First-principles data

CsCl-type strontium telluride by evGW@r2SCAN → calculated min. direct gap 1.794 eV [observed: SrTe (Fm-3m): smallest direct gap 3.6 eV (optical spectroscopy)]
PdLiIn2 (Fm-3m) by DFT-r2SCAN → volume per atom 17.6 Å³ per atom
HfTaNbC2 (Imm2), +1% biaxial strain in the (001) plane by DFT-PBEsol (remark: without LO-TO splitting) → highest phonon wavenumber at q = 0 (without LO–TO splitting) 649 cm-1
GeSi4C5 (R3m), on the lattice of SnSi4C5 by DFT-HSE06 → calculated E_gap 2.11 eV
CdLaY (Cmcm) by r2SCAN-L (remark: doubtful: it includes the strain energy of another functional's geometry) → ΔE_f -0.22 eV atom⁻¹
K4Se3S (P3m1) by DFT-PBEsol → ΔE_f -0.92 eV atom⁻¹
niobium diselenide (P63/mmc) by HSE06+D3(BJ) (remark: without LO-TO splitting) → highest phonon wavenumber at q = 0 (without LO–TO splitting) 340 cm-1
HfRuIrIn (F-43m) by DFT-PBEsol → calculated E_gap 0.00 eV
MgZrRu4 (F-43m), +2% biaxial strain in the (001) plane by DFT-r2SCAN → lowest ω_opt(Γ) (< 0 if imaginary) 50.70 cm-1
LiAgGa2Se4 (I-42m) by DFT-PBEsol (remark: doubtful) → directionally averaged hole effective mass (harmonic mean) 0.328 m0
cubic BaZrO3 (Pm-3m), +1% uniaxial strain along [001] by GW (G0W0@HSE06) → calculated min. direct gap 5.426 eV [observed: unstrained BaZrO3 (cubic perovskite, Pm-3m): smallest direct gap 4.89 eV (UV-visible transmittance)]
CuPdP (P4/nmm) by r2SCAN+rVV10 → calculated E_gap 0.00 eV
Hf5ZrO6 (P-6) by DFT-r2SCAN → a 5.225 Å, unit-cell parameter c 6.356 Å, density 11.93 g cm⁻³, mean nearest-neighbour distance 2.161 Å, min. Zr–1NN distance 2.264 Å, d_max from Zr to its first coordination shell 2.264 Å
Zr4PdZn (P4/mmm) by DFT-r2SCAN → lowest ω_opt(Γ) (< 0 if imaginary) 84.95 cm-1
GaBP2 (P-4m2) by PET-OMat-S (machine-learned potential) → ΔE_f -0.19 eV atom⁻¹
ScAgCuZn (F-43m) by DFT-PBEsol → ΔE_f -0.23 eV atom⁻¹
KBa2TaO5 (Immm) by DFT-r2SCAN → volume per atom 17.5 Å³ per atom
MgHgSi2P4 (I-4) by DFT-HSE06 → calculated E_gap 2.22 eV
tetragonal silver indium sulfide, +3% shear strain between [100] and [001] by optB88-vdW → E_strain 1.289 meV atom⁻¹, τ 0.539 GPa
Y4S5Te (C2/m) by DFT-PBEsol → θ_D from the mean sound velocity 265.7 K
ReNi8 (I4/mmm) by DFT-HSE06 → ΔE_f 0.20 eV atom⁻¹
In2Al3GaAs4P2 (Cm), at 1 GPa by DFT-PBEsol → lowest ω_opt(Γ) (< 0 if imaginary) 32.91 cm-1
HfNb3C4 (Cmmm) by r2SCAN+D3(BJ) → volume per atom 11.4 Å³ per atom
InGa2AlSbAs3 (Amm2) by DFT-r2SCAN → density 5.063 g cm⁻³, mean nearest-neighbour distance 2.529 Å, a 4.160 Å, lattice parameter b 8.366 Å, unit-cell parameter c 11.83 Å, mean bond length at the Sb site for 4-fold coordination 2.647 Å
CaMg2Te3 (P-3m1) by DFT-HSE06 → calculated min. direct gap 2.459 eV
Cs2K2ZnAs2 (R-3m) by SOGGA (remark: without LO-TO splitting) → highest phonon wavenumber at q = 0 (without LO–TO splitting) 323 cm-1
RhCu2Zn4 (I4/mmm) by DFT-r2SCAN → density 8.209 g cm⁻³, mean nearest-neighbour distance 2.567 Å, a 5.355 Å, unit-cell parameter c 6.935 Å, ⟨d_NN⟩ (Cu site, 12-fold coordination) 2.736 Å
wurtzite SiGe by GFN1-xTB (tight binding) → calculated min. direct gap 1.044 eV
Pb2SiGe3 (Cm), at 4 GPa by PET-OMat-S (machine-learned potential) (remark: without LO-TO splitting) → highest phonon wavenumber at q = 0 (without LO–TO splitting) 381 cm-1
Hg3ZnSTe3 (R3m) by DFT-HSE06 → calculated min. direct gap 0.506 eV, directionally averaged hole effective mass (harmonic mean) 0.207 m0
Ti2PtNiGe2 (R3m), +1% uniaxial strain along [0001] by DFT-PBEsol → volume per atom 16.0 Å³ per atom
NbRuRhCu (Pmmm) by DFT-HSE06 → bulk modulus B_0 246 GPa